Computed values

compound	space group	case	functional	result	experiment
wurtzite AlSb	-	(11-20) in-plane biaxial strain of -1.2%	PBE	computed smallest direct gap 0.832 eV	unstrained AlSb (zincblende, F-43m): smallest direct gap = 2.3 eV (295 K, critical point E0, electroreflectance)
WCoGe$_{2}$Si$_{2}$	P4/mmm, tetragonal	in the unit cell of WMoGe$_{2}$Si$_{2}$	PBEsol	mean distance to the nearest neighbour 2.588 Å; mean distance from the Co site to its 10 nearest neighbours 2.630 Å	-
CdSnAs$_{2}$	R3m, rhombohedral	-	LDA	volume 27.4 Å³ per atom	-
BaSr$_{2}$Sn$_{3}$O$_{9}$	P4/mmm, tetragonal	-	PBE	volume 14.5 Å³ per atom	-
Ta$_{4}$MoC$_{5}$	R-3m, rhombohedral	(10-10) in-plane biaxial strain of -0.75%	PBEsol	strain normal to the (10-10) plane 0.517 %	-
Cd3Pb2SiCl18	-	sheet, on the lattice of Zn3Pb2SiCl18	r2SCAN	electron affinity 6.10 eV	-
CsCl-type VRu	-	-	PET-OMat-S (machine-learned potential)	bulk modulus 227 GPa	-
Tl$_{2}$Ga$_{2}$SbBi$_{3}$	Pm, monoclinic	-	PBEsol	density of states within about 0.2 eV of the Fermi level 0.482 states/eV per atom	-
N-phase NaNbO$_{3}$	-	-	PBEsol	density 4.566 g/cm³; mean distance to the nearest neighbour 1.998 Å; lattice constant a 5.489 Å; lattice constant c 13.70 Å; mean distance from the Na site to its 6 nearest neighbours 2.479 Å	a = 5.486, c = 13.73 Å (84 K, diffraction); NaNbO3 (natroniobite): density = 4.4 g/cm³ (natural mineral, specific gravity)
hcp Mg	P63/mmc	-2.4% biaxial strain in the (11-20) plane	LDA	density of states within about 0.2 eV of the Fermi level 0.390 states/eV per atom; mean Fermi velocity 9.902 10⁵ m/s	-
LuHfNO$_{2}$	Pmma, orthorhombic	-	r2SCAN	hole mass (harmonic mean over directions) 0.524 m_e	-
ordered AlAs$_{0.5}$P$_{0.5}$	P3m1, trigonal	(10-10) in-plane biaxial strain of +1.5%	PBE+D3	volume 22.3 Å³ per atom	-